{"compound": "NiTa₂Se₅", "system": "2D form, +3% biaxial strain in its plane", "method": "GGA-PBE", "density of states within about 0.2 eV of the Fermi level [states/eV per atom]": 0.187, "energy relative to the unstrained cell [meV/atom]": 13.94, "mean in-plane stress, positive in tension [N/m]": 2.019}
{"compound": "AuIn2", "space_group": "Fm-3m", "method": "r²SCAN", "density of states within about 0.2 eV of the Fermi level [states/eV per atom]": 0.336, "mean Fermi velocity [10⁵ m/s]": 11.88, "shear modulus (Hill average) [GPa]": 22.09, "Young's modulus (Hill average) [GPa]": 59.85, "elastic constant C11 [GPa]": 92.94, "elastic constant C12 [GPa]": 56.58}
{"compound": "LiPtIn2", "space_group": "Fm-3m", "method": "vdW-DF-cx", "density of states within about 0.2 eV of the Fermi level [states/eV per atom]": 0.239, "mean Fermi velocity [10⁵ m/s]": 11.26, "shear modulus (Hill average) [GPa]": 29.58, "Young's modulus (Hill average) [GPa]": 79.70, "elastic constant C11 [GPa]": 101.7, "elastic constant C12 [GPa]": 79.72}
{"compound": "IrSn4", "space_group": "Ccce", "system": "+1.5% biaxial strain in the (001) plane, other dimensions held", "method": "GGA-PBE", "density of states within about 0.2 eV of the Fermi level [states/eV per atom]": 0.389}
{"compound": "B1-MoN", "method": "r²SCAN", "density of states within about 0.2 eV of the Fermi level [states/eV per atom]": 0.853}
{"compound": "VTaSe₅", "space_group": "#107", "system": "at 2 GPa", "method": "r²SCAN", "density of states within about 0.2 eV of the Fermi level [states/eV per atom]": 0.591}
{"compound": "Cu3Au-type Ni₃Pt", "method": "MS2", "density of states within about 0.2 eV of the Fermi level [states/eV per atom]": 1.109, "spin polarisation near the Fermi level [%]": -69.32, "largest spin moment on one atom [μB]": 0.859}
{"compound": "AlLi₃", "space_group": "#139", "method": "GGA-PBEsol", "density of states within about 0.2 eV of the Fermi level [states/eV per atom]": 0.388, "mean Fermi velocity [10⁵ m/s]": 6.968}
{"compound": "VNbO₄", "space_group": "#65", "system": "+1.5% uniaxial strain along [001]", "method": "r²SCAN", "density of states within about 0.2 eV of the Fermi level [states/eV per atom]": 0.273, "spin polarisation near the Fermi level [%]": 92.54, "largest spin moment on one atom [μB]": 1.787, "energy relative to the unstrained cell [meV/atom]": 0.470, "uniaxial stress, positive in tension [GPa]": -1.846}
{"compound": "PbHgLa₂Si₂", "space_group": "#44", "system": "+1.5% uniaxial strain along [100], other dimensions held", "method": "GGA-PBE", "density of states within about 0.2 eV of the Fermi level [states/eV per atom]": 0.373}
{"compound": "TaGeSi", "space_group": "#107", "method": "LDA", "density of states within about 0.2 eV of the Fermi level [states/eV per atom]": 0.287, "mean Fermi velocity [10⁵ m/s]": 7.463}
{"compound": "Pt₂GeSi", "space_group": "#26", "method": "WC", "density of states within about 0.2 eV of the Fermi level [states/eV per atom]": 0.234}
{"compound": "AgAuCu₂", "space_group": "#25", "method": "GGA-PBEsol", "density of states within about 0.2 eV of the Fermi level [states/eV per atom]": 0.320, "mean Fermi velocity [10⁵ m/s]": 9.288}
{"compound": "SnZn₄SeTe₄", "space_group": "#99", "method": "GGA-PBE", "density of states within about 0.2 eV of the Fermi level [states/eV per atom]": 0.333}
{"compound": "GaS", "space_group": "#225", "system": "on the lattice of GaSe", "method": "r²SCAN", "density of states within about 0.2 eV of the Fermi level [states/eV per atom]": 0.474}
{"compound": "Sn₂Co₃S₂", "space_group": "#166", "system": "-1% biaxial strain in the (11-20) plane", "experimental value": "unstrained Sn2Co3S2 (rhombohedral shandite, R-3m): ordered moment = 0.3 μB (for Co, earlier transport measurements as cited)", "method": "LDA", "density of states within about 0.2 eV of the Fermi level [states/eV per atom]": 0.619, "spin polarisation near the Fermi level [%]": 12.99, "largest spin moment on one atom [μB]": 0.232, "energy relative to the unstrained cell [meV/atom]": 2.237, "mean in-plane stress, positive in tension [GPa]": -2.456}
{"compound": "VW₂HfN₂", "space_group": "#99", "method": "GGA-PBEsol", "density of states within about 0.2 eV of the Fermi level [states/eV per atom]": 0.411}
{"compound": "BaSrRu2O6", "space_group": "Amm2", "method": "SCAN", "density of states within about 0.2 eV of the Fermi level [states/eV per atom]": 0.567}
{"compound": "B2 PtHf", "method": "GGA-PBE", "density of states within about 0.2 eV of the Fermi level [states/eV per atom]": 0.793}
{"compound": "1T-NbS₂", "method": "LDA", "density of states within about 0.2 eV of the Fermi level [states/eV per atom]": 0.629, "mean Fermi velocity [10⁵ m/s]": 4.262}
{"compound": "1T-TiTe₂", "space_group": "#164", "system": "+1.2% uniaxial strain along [1-100]", "method": "PBE+D3(BJ)", "density of states within about 0.2 eV of the Fermi level [states/eV per atom]": 0.474, "mean Fermi velocity [10⁵ m/s]": 4.473, "energy relative to the unstrained cell [meV/atom]": 0.828, "uniaxial stress, positive in tension [GPa]": 0.903}
{"compound": "InTi", "space_group": "#123", "system": "+0.75% uniaxial strain along [100]", "method": "GGA-PBEsol", "density of states within about 0.2 eV of the Fermi level [states/eV per atom]": 0.786, "mean Fermi velocity [10⁵ m/s]": 3.732, "energy relative to the unstrained cell [meV/atom]": 0.291, "uniaxial stress, positive in tension [GPa]": 1.148}
{"compound": "Al₂CuPt", "space_group": "#4", "method": "r²SCAN", "density of states within about 0.2 eV of the Fermi level [states/eV per atom]": 0.239}
{"compound": "PtCo3Sn2Si2", "space_group": "Pm", "system": "on the lattice of PtCo3Ge2Si2", "method": "GGA-PBEsol", "density of states within about 0.2 eV of the Fermi level [states/eV per atom]": 0.487}